Calculated properties

ZnAgBa4 [P4/mmm] by PBEsol → lowest optical phonon frequency at Γ (imaginary shown as negative) 24.34 1/cm, 300 K lattice-scattering resistivity in the basal plane 57.11 micro-ohm cm, phonon-limited electrical resistivity ρc at room temperature 91.62 micro-ohm cm, e-ph coupling constant 0.536, mean free path of electrons at room temperature 3.296 nm
VMgAsO2F8 [Cm] by DD-RSH-CAM → computed Eg 8.03 eV
PtIrScZn [F-43m] by HSE06 → enthalpy of formation -0.94 eV atom⁻¹
GaCu2ScO4 [P-3m1], at 8 GPa by DD-RSH-CAM → computed smallest direct gap 4.605 eV
HfAg2BaSe3S [P1] by PET-OMat-S+D3(BJ) (machine-learned potential) → incompressibility 36 GPa
Mo5Sc [Cmmm] by PET-MAD-S 1.6 (machine-learned potential) → incompressibility 179 GPa
Al4InNPAs3 [Cm] by HSE06 → computed smallest direct gap 1.464 eV, hole effective mass (harmonic mean over directions) 0.387 mₑ
ZrHf2CN2 [P3m1] by PBEsol → N(E) within ~0.2 eV of EF 0.272 states/eV per atom
RuW4Ta2 [R-3m] by PET-OMat-S (machine-learned potential) → enthalpy of formation -0.11 eV atom⁻¹
TiBaS3 [Cmmm] by HSE06 → computed smallest direct gap 0.669 eV; vs experiment: TiBaS3 (quasi-1D hexagonal, P63cm): band gap 0.28 eV (optical absorption)
ScGaAlN3 [I4mm], at 10 GPa by r²SCAN → (V − V0)/V0 -3.944 %
Al2GaAs3 [I-4m2], biaxial ε∥ = +2.4%, (110) plane by r²SCAN → average volume per atom 23.4 Å³ per atom
Zn2HgCdTe4 [R3m] by r²SCAN (remark: without LO-TO splitting) → top zone-centre optical mode 183 1/cm
CuAu-ordered Ga2AsSb [P-4m2] by PET-OMAD-S (machine-learned potential) → elastic stiffness c44 43.41 GPa, Poisson's ratio (Hill) 0.247, empirical-model Hv 4.941 GPa, longitudinal sound speed in the polycrystalline material 4.221 km/s, speed of sound (shear waves, polycrystal) 2.447 km/s, Debye temperature ΘD from the average sound velocity 274.6 K
Al2GaIn2N5 [R3m] by r²SCAN → hole effective mass (harmonic mean over directions) 0.480 mₑ
AlCu2Ag [P4/mmm] by HSE06 (remark: doubtful: it includes the strain energy of another functional's geometry) → enthalpy of formation -0.09 eV atom⁻¹
ferroelectric NbLiO3 by PBEsol → directionally averaged lattice thermal conductivity κL at room temperature 4.006 W/m-K, phonon thermal conductivity perpendicular to the c-axis at room temperature 3.586 W/m-K, κph ∥ c at room temperature 4.845 W/m-K, isotropic average of the lattice thermal conductivity tensor at room temperature in the absence of isotopic disorder 4.011 W/m-K; vs experiment: thermal conductivity 4.6 W/(m K), thermal conductivity 4.5 W/(m K) (single crystal, in the basal plane, 300 K), thermal conductivity 4.4 W/(m K) (single crystal, along c, 300 K)
Ga2InAg3Pd3Pt3 [Cmm2] by PBEsol → longitudinal sound speed in the polycrystalline material 4.212 km/s, speed of sound (shear waves, polycrystal) 1.947 km/s, Debye temperature ΘD from the average sound velocity 262.1 K
Hf4RhIn [P4/mmm], +1.2% biaxial strain in the (001) plane by r²SCAN → strain perpendicular to the (001) plane -1.928 %
NbSi [Fm-3m] by PBEsol → average volume per atom 16.6 Å³ per atom
Ca3At4I2 [P-1] by HSE06+D3 → maximum phonon frequency at Γ (simulation cell) 197.8 1/cm, mixing enthalpy with respect to P-3m1 CaAt2 and P-3m1 CaI2 0.863 meV/atom
VTi2C3 [Immm] by HSE06 → average volume per atom 9.5 Å³ per atom
NbIrTiAl [F-43m] by LDA (remark: not the ground state) → computed Eg 0.00 eV
TiZnO3 [Cmc21], uniaxial strain ε = -1.5% along [010] by r²SCAN → computed smallest direct gap 2.900 eV; vs experiment: unstrained TiZnO3 (R-3): band gap 3.1 eV
Hg4STe3 [Pmm2] by PET-MAD-S 1.6 (machine-learned potential) (remark: without LO-TO splitting) → top zone-centre optical mode 224 1/cm
CaMg2Au3 [P4/mmm] by HSE06 → computed Eg 0.00 eV
Zr3As [Pm-3n] by WC → computed Eg 0.00 eV
ZnMgGeS4 [I-4], uniaxial strain ε = +2.4% along [110] by optB88-vdW → energy relative to the unstrained structure 2.081 meV/atom, stress along the uniaxial loading direction (positive for tension) 1.398 GPa
Sc2AgGa3 [Pmm2] by PET-OMat-S (machine-learned potential) (remark: without LO-TO splitting) → top zone-centre optical mode 237 1/cm
ZrO2 [C2/m] by r²SCAN → static relative permittivity 15.9; vs experiment: ZrO2 (phase not stated): static permittivity 25 (approximate value)
Al2InN3 [Cmc21] by GLLB-SC → computed Eg 3.82 eV
NaKAuP [Ama2] by BEEF-vdW → average volume per atom 26.5 Å³ per atom